Calculated properties

We ran MACE-MPA-0 (machine-learned potential) on ordered Ba0.5Sr0.5Hf0.5Ti0.5O3 (F-43m, cubic) (-1.5% biaxial strain in the (001) plane) and found that its strain-induced change in total energy is 6.702 meV per atom and its average in-plane stress (σxx + σyy)/2 (tensile > 0) is -5.450 GPa. When the strontium copper oxide Sr2CuO3 (Immm, orthorhombic) is calculated with DFT (PBEsol), the atomic volume is 14.3 Å³/atom. Experimentally, it has a volume of 14.54 Å³/atom (diffraction). When a freestanding sheet of Sb2Te3 (-2% biaxial strain in its plane) is calculated with HSE06@PBE, the ionisation energy is 4.91 eV. We ran DFT (PBEsol) on orthorhombic NiGe (+0.8% uniaxial strain along [100]) and found that its lattice parameter a is 5.356 Å, its b lattice parameter is 3.423 Å, its lattice parameter c is 5.725 Å, its calculated density is 8.311 g cm⁻³, its mean nearest-neighbor separation is 2.325 Å and its minimum distance from Ni to its nearest neighbors is 2.325 Å. When NiGe (Pnma) is measured, a = 5.381, b = 3.428, c = 5.811 Å (on the paper's own axes).